Computed values

1. tetragonal Cs$_{2}$HgGeSe$_{4}$ (I$\bar{4}$2m): r²SCAN+SOC cell volume per atom 33.2 Å^3/atom
2. orthorhombic InGa$_{4}$As$_{5}$ (Imm2): r²SCAN cell volume per atom 23.8 Å^3/atom
3. tetragonal Mg$_{2}$YCu$_{2}$ (I4/mmm): HSE cell volume per atom 19.9 Å^3/atom
4. Cd2Ge2PSbAs2 (C2): r²SCAN cell volume per atom 26.0 Å^3/atom
5. CsRbTe (P4/nmm), -1.5% biaxial strain in the (001) plane: PET-MAD-S 1.6 (machine-learned potential) cell volume per atom 54.3 Å^3/atom
6. orthorhombic Cd$_{6}$STe$_{5}$ (C222): GGA-PBEsol cell volume per atom 32.4 Å^3/atom
7. tetragonal CaCu$_{2}$GaGe (I4mm): GGA-PBEsol cell volume per atom 17.1 Å^3/atom
8. Al2C (P-3m1): LDA cell volume per atom 11.9 Å^3/atom
9. rhombohedral Rh$_{4}$Sb$_{3}$AsSe$_{4}$ (R3): SevenNet-l3i5+D3(BJ) (machine-learned potential) cell volume per atom 19.1 Å^3/atom
10. cubic PtAg$_{3}$ (Pm$\bar{3}$m), under an applied pressure of 4 GPa: LDA cell volume per atom 15.3 Å^3/atom
11. NiAs-type SnCu, +1% isotropic strain within the (0001) plane: MS-B86bl cell volume per atom 18.7 Å^3/atom [measured: unstrained SnCu (P63/mmc): volume 19.33 Å³/atom (diffraction)]
12. trigonal Nb$_{2}$C (P$\bar{3}$m1): LAK cell volume per atom 14.7 Å^3/atom
13. tetragonal CaAuNiGe$_{2}$ (I$\bar{4}$m2): SG4 cell volume per atom 18.0 Å^3/atom
14. Mg3BN3 (P63/mmc), +1.6% biaxial strain in the (10-10) plane: GGA-PBEsol cell volume per atom 12.6 Å^3/atom [measured: unstrained Mg3BN3 (P63/mmc): volume 12.46 Å³/atom (diffraction)]
15. BiSc3S2Te4 (R3m): r²SCAN+D3(BJ) cell volume per atom 28.2 Å^3/atom
16. Ruddlesden–Popper antiperovskite Li$_{7}$O$_{2}$Br$_{3}$: WC cell volume per atom 14.0 Å^3/atom [measured: volume 14.66 Å³/atom (diffraction)]